Calculations on Ga3Se4 [R-3m, rhombohedral] with r²SCAN+rVV10 yield an atomic volume of 21.4 Å³ per atom.
Calculations on perovskite calcium zirconium sulfide [Pnma, orthorhombic] with r²SCAN+rVV10 yield an energy cost of the most favourable interchange of two atoms of different species of 1.22 eV.
Calculations on a (0001) slab of LaPdPt3B [P6/mmm, hexagonal] with RPA, on RPBE's structures yield a RPA adsorption energy of CO of -1.19 eV.
Calculations on F in an interstitial position in Ag2CuSbTe4 [I-42m, tetragonal] with r²SCAN+rVV10 yield a F binding energy (one added atom) of 2.55 eV, a ΔV on adding one F atom of 0.5 Å³ and a net cell magnetic moment change ΔM for one added F atom of 0.00 Bohr magnetons.
With r²SCAN, we obtain for Zn2Mn2Nb2O9 [P-3c1, trigonal] a calculated E_gap of 1.80 eV.
With r²SCAN, we obtain for Hf2TaMn3 [P63/mmc, hexagonal] a net spin moment of 0.00 μB per atom.
With r²SCAN, we obtain for SrAu2O4 [I41/a] a formation energy per atom of -1.25 eV atom⁻¹.
Calculations on La3YO6 [R-3, rhombohedral] with r²SCAN+rVV10 yield a particle elongation (Gibbs–Wulff construction) of 1, a particle flatness (Wulff model) of 1.05, a Wulff area ratio A_{hkl}/A_total for the dominant form of 37 %, an average surface energy γ_avg of the Wulff particle of 1.17 J m-2, a 5 nm particle formation energy of -3.602 eV atom⁻¹ and an equilibrium crystal shape (ECS) sphericity Ψ of 0.936.
With r²SCAN, we obtain for a neutral Zn vacancy defect in Pd3CuZn4 [P4/mmm, tetragonal] a M_tot(with vacancy) − M_tot(pristine) of 0.00 Bohr magnetons.
Calculations on a (104) slab of MnFe3Al4 [P4/mmm, tetragonal] with r²SCAN (remark: on (104), O next to Al, H to Al and Fe) yield a r2SCAN activation energy for dissociation of adsorbed H2O of 0.56 eV, a H2O dissociation barrier starting from the gas-phase molecule at the r2SCAN level of 0.19 eV and a r2SCAN transition-state energy for H2O dissociation of 0.192 eV.
With r²SCAN+U, we obtain for BaNi4O8 [R-3m, rhombohedral] a net spin moment of 0.00 μB per atom.
With the study of a defect (r²SCAN, against HSE06's band edges), we obtain for a Cr dopant on an Al site in GaAl3P4 [P-43m, cubic] a defect formation energy at mid-gap under the most favorable growth conditions of 1.64 eV.
Calculations on In5SnSb3Te [P1] with HSE yield a calculated E_gap of 0.30 eV.
With r²SCAN, we obtain for zinc-blende FeN [F-43m] (no spin) an atomic volume of 9.2 Å³ per atom. Experiment gives FeN (F-43m) a volume of 9.99 Å³/atom (diffraction).
With r²SCAN, we obtain for Cu72PbSi23 [P-6m2, hexagonal] a mass per unit volume of 7.97 g/cm3, a formation energy with respect to competing phases of 42 meV/atom, an E_coh of 4.10 eV atom⁻¹ and a DOS(E_F) of 0.26 per eV per atom.
Calculations on Sn2Te3 [R-3m] with r²SCAN+rVV10 yield a shear modulus μ of 9 GPa and a Young's modulus (Y) of 24 GPa.